At the r²SCAN+rVV10 level, LiH5TeO6 in Pc shows a volume of 8.2 Å³ per atom.
In experiments on TaSi2 (P6222), the density is 9.08 g/cm³. At the r²SCAN level, tantalum disilicide in #139 shows a density of 9.05 g/cm³, a cohesive energy of 6.14 eV/atom and a states at Fermi level of 0.26 per eV per atom.
According to rev-vdW-DF2, Mg₂SbSeI₅ in #8 has a volume of 34.4 Å³ per atom.
At the GGA-PBE level, Bi₂O₉S₂ in #5 shows an energy of formation of -1.28 eV per atom.
At the r²SCAN level, MnMg₂H₇ in #63 shows a volume of 7.2 Å³ per atom.
At the the RPA on the volume (on PBEsol's orbitals) level, NaB₂CN in #51 shows a volume by the RPA of 10.54 Å³ per atom.
At the the learned potential PET-MAD, at its own relaxed structure and not DFT's level, BeLa₂SrO₅ in #140 shows a volume in a learned potential, at its own relaxed structure of 13.29 Å³ per atom, a formation energy in a learned potential, at its own relaxed structures of -3.368 eV per atom and an energy above rivals in a learned potential, at its own relaxed structures of 45 meV per atom.
At the PBEsol's bands and phonons, by Fröhlich's formula level, half-Heusler MgLiP in #216 shows a Fröhlich coupling α of the more strongly coupled carrier of 0.8.
Experimentally, BaZnP2O7 (P-1) has a volume of 13.01 Å³/atom (diffraction). According to r²SCAN, BaZnP2O7 in C2 has a volume of 14.4 Å³ per atom.
At the GGA-PBE level, NiTiTa2O8 in Cmm2 shows a largest atomic moment of 1.53 μB, a magnetisation of 0.00 T and a lead of parallel spins over the best other order of -17 meV per magnetic atom.
According to r²SCAN, scheelite-type sodium cerium molybdate in #82 has a calculated band gap of 0.67 eV.
At the GGA-PBE level, K2NiF4-type Rb2ZnF4 in I4/mmm shows a net moment of 0.00 μB per atom.
At the GGA-PBEsol level, Bi₄HgCaBa₄ in #23 shows a density of 6.78 g/cm³.
At the r²SCAN level, Cu₃Tl₄F₁₂ in #148 shows a volume of 15.4 Å³ per atom.
At the DD-r²SCANH with spin-orbit coupling level, LuAP in #161 shows a calculated band gap of 8.37 eV.
At the r²SCAN+U level, ReMn₂CoO₆ in #2 shows an energy of formation of -1.77 eV per atom.